Calculations on PbMgS₂ (lead magnesium sulfide) (space group R-3m, No. 166) with DFT (LDA) yield a lowest optical phonon at the zone centre (negative if imaginary) of 94.97 cm⁻¹.
With DFT (LDA), we obtain for α-Sn (-1% (001) biaxial strain) a density of states within about 0.2 eV of the Fermi level of 0.075 states/eV per atom.
Calculations on TiV₂NbO₈ (titanium vanadium niobium oxide) (space group C2/m, No. 12) with DFT-PBE yield a shortest distance from V to its first shell of neighbours of 1.955 Å and a longest distance from V to its first shell of neighbours of 2.007 Å.
With PBEsol+D3, we obtain for MgO (magnesium oxide) (space group Fm-3m, No. 225) (uniaxial [111] strain of +2%) a hole mass (harmonic mean over directions) of 0.853 m_e.
Measurements on unstrained GaN (wurtzite, P63mc) find a band gap of 3.4 eV (at Γ). With DFT-PBE, we obtain for α-GaN (sheared by +1.8% between the [0001] and [11-20] axes) a calculated smallest direct gap of 1.675 eV.
When SnSe (Fm-3m) is measured, the volume is 27.27 Å³/atom (diffraction). With MACE-MPA-0 (machine-learned potential), we obtain for NaCl-type SnSe a volume of 27.6 Å³/atom.
Calculations on intermetallic Li₄Ag₂ZnSn (space group R3m, No. 160) with MACE-MPA-0 (machine-learned potential) yield a formation energy of -0.30 eV/atom.
Measurements on unstrained ZrSiS (tetragonal PbFCl-type, P4/nmm) find a highest zone-centre phonon of 347 cm⁻¹ (single crystal, 300 K, Raman spectroscopy). With PET-MAD-S 1.6 (machine-learned potential), we obtain for ZrSiS (space group P4/nmm, No. 129) (+0.8% (110) biaxial strain) (remark: without LO-TO splitting) a highest zone-center phonon frequency of 332 cm-1.